First-principles data

Mg4IrPtAl2 (space group P-6m2) was studied in PET-OMAD-S (machine-learned potential), where its Hill-averaged shear modulus GH equals 44.76 GPa, its Hill-averaged Young's modulus equals 115.8 GPa, its C11 equals 172.8 GPa, its C12 equals 90.11 GPa, its C13 equals 52.19 GPa and its C33 equals 130.2 GPa. Fe2AlB2 MAB phase was studied in TASK, where its theoretical Eg equals 0.00 eV. In experiments on it, the band gap is 0 eV (metallic, no gap).